| crystal | space group | case | functional | remark | result | expt. |
|---|---|---|---|---|---|---|
| tetragonal ordered CuCl<sub>0.5</sub>I<sub>0.25</sub>Br<sub>0.25</sub> | I-4 | - | hybrid DFT (HSE06) | - | energy of formation -0.56 eV per atom | - |
| tetragonal Zr-Ni-Li-Ag compound Zr<sub>4</sub>Ni<sub>4</sub>LiAg | P4/mbm | - | SOGGA | - | volume 16.0 Å³ per atom | - |
| tetragonal scandium palladium antimonide Sc<sub>2</sub>PdSb<sub>3</sub> | P-4m2 | -1.5% biaxial strain parallel to (001) | DFT (r2SCAN) | - | strain normal to the (001) plane 1.386 % | - |
| monoclinic Mg6STeSe4 | C2/m | - | revTPSS | doubtful: it includes the strain energy of another functional's geometry | energy of formation -1.30 eV per atom | - |
| In2Ga2AlSb5 | C2221 | - | DFT (r2SCAN) | - | energy of formation -0.23 eV per atom | - |
| tetragonal CaMg<sub>2</sub>BN<sub>3</sub> | I4/mmm | - | DFT (PBEsol) | - | bulk modulus 103 GPa | - |
| monoclinic C<sub>22</sub>H<sub>14</sub>N<sub>2</sub> | P2<sub>1</sub>/c | 3 GPa | HSE06+D3(BJ) | - | calculated smallest direct gap 2.680 eV | - |
| monoclinic HfSSe | Pm | - | DFT (LDA) | doubtful: it includes the strain energy of another functional's geometry | energy of formation -1.50 eV per atom | - |
| Nb4Ir3Pt | P2/m | - | DFT (PBEsol) | - | density of states within about 0.2 eV of the Fermi level 0.796 states/eV per atom | - |
| tetragonal Ta<sub>2</sub>Si (ditantalum silicide) | I4/mcm | +2.4% [110] uniaxial strain | hybrid DFT (HSE06) | - | calculated band gap 0.00 eV | unstrained Ta2Si (I4/mcm): band gap 0 eV (metallic, no gap) |
| orthorhombic Nb-Ir-Co compound NbIr<sub>2</sub>Co | Amm2 | - | MACE-MPA-0 (machine-learned potential) | - | energy of formation -0.42 eV per atom | - |
| trigonal ordered RuSi<sub>0.5</sub>Ge<sub>0.5</sub> | P-3m1 | - | DFT (r2SCAN) | - | density of states within about 0.4 eV of the Fermi level 0.211 states/eV per atom | - |
| tetragonal Li<sub>2</sub>CuAsS<sub>4</sub> | I-42m | - | DFT (PBEsol) | - | energy of formation -0.61 eV per atom | - |
| monoclinic Al<sub>2</sub>Ga<sub>4</sub>SbPAs<sub>4</sub> | Cm | - | PBEsol+D3(BJ) | doubtful: it includes the strain energy of another functional's geometry | energy of formation -0.25 eV per atom | - |
| InAlNAs | Pmm2 | - | DFT (r2SCAN) | - | lowest optical phonon at the zone centre (negative if imaginary) 115.1 cm⁻¹ | - |
| hexagonal Sc<sub>2</sub>O<sub>3</sub> (scandium(III) oxide) | P6<sub>3</sub>/mmc | keeping the Ga<sub>2</sub>O<sub>3</sub> lattice | DFT (PBEsol) | - | bulk modulus 326 GPa | unstrained Sc2O3 (Ia-3): bulk modulus 188 GPa (isothermal) |
| monoclinic C8H19AlCl2N2 | P21 | - | rVV10 | - | energy of formation -0.35 eV per atom | - |
| hexagonal MgSiB<sub>4</sub> | P6/mmm | - | DFT (r2SCAN) | - | volume 8.9 Å³ per atom | - |
| NbRu5Al4 | P4/mmm | - | PET-OMAD-S (machine-learned potential) | - | elastic constant C44 107.7 GPa; Poisson's ratio (Hill average) 0.281; longitudinal speed of sound in a polycrystal 6.417 km/s; transverse speed of sound in a polycrystal 3.542 km/s; elastic Debye temperature 491.4 K | - |
| orthorhombic Ti-Sn compound Ti<sub>3</sub>Sn | Pmmn | +2% [001] uniaxial strain | DFT (PBEsol) | - | density of states within about 0.2 eV of the Fermi level 1.101 states/eV per atom; energy relative to the unstrained cell 3.359 meV/atom; uniaxial stress, positive in tension 3.246 GPa | - |
| tetragonal Ta-Ru-Co-Ga compound TaRuCoGa | P-42m | - | DFT (r2SCAN) | - | net moment 0.25 μB per atom | - |
| orthorhombic Ca<sub>2</sub>RuO<sub>4</sub> (dicalcium ruthenate) | Cmce | 8 GPa | DFT (PBEsol) | - | density of states within about 0.4 eV of the Fermi level 0.407 states/eV per atom; spin polarisation near the Fermi level -7.58 %; largest spin moment on one atom 0.702 μB | Ca2RuO4 (S-Pbca (insulating)) at ambient pressure: ordered moment 1.3 μB (for Ru, neutron powder diffraction) |
| orthorhombic Sc-Ag-Al-Sn compound ScAgAlSn | Pmmm | - | hybrid DFT (HSE06) | - | bulk modulus 83 GPa | - |
| trigonal ordered Mg<sub>0.5</sub>Cd<sub>0.5</sub>Te | P-3m1 | - | DFT (LDA) | - | volume 26.2 Å³ per atom | - |